Calculations on Ba2BiFeS5 (Pnma, #62) with HSEsol yield a volume per atom of 26.0 Å3/atom. Measurements on Ba2BiFeS5 (Pnma) find a volume of 26.52 Å³/atom (293 K, diffraction).
With r²SCAN0, we obtain for RbSb (P212121, #19) (cell and ions relaxed in r2SCAN+rVV10) a calculated band gap of 1.90 eV. As measured, RbSb (P212121) has a band gap of 0.88 eV.
With DFT-LDA, we obtain for titanite (CaTiSiO5) (C2/c, #15) a unit cell dimension a of 6.478 Å, a lattice constant b of 8.597 Å, a lattice parameter c of 6.956 Å and an interaxial angle β of 113.71 degrees.
With DFT-LDA, we obtain for Zr2Ag (I4/mmm, #139) an enthalpy of formation of -0.12 eV/atom.
With HSE, we obtain for CeMoO4Cl (Pc) an enthalpy of formation of -2.59 eV/atom.
Calculations on Cr2AlC MAX phase (P63/mmc, #194) with r²SCAN+rVV10 yield an E_coh of 4.88 eV/atom.
With optB86b-vdW, we obtain for rock-salt BaS (Fm-3m) a compression modulus of 46 GPa. In experiments on it, the bulk modulus is 55.1 GPa (high-pressure X-ray diffraction).
With RPBE, we obtain for BaGa2Si2O8 (C2/c, #15) (remark: of the electrons alone, at long wavelengths) a n of 1.67 and a birefringence Δn of 0.0108.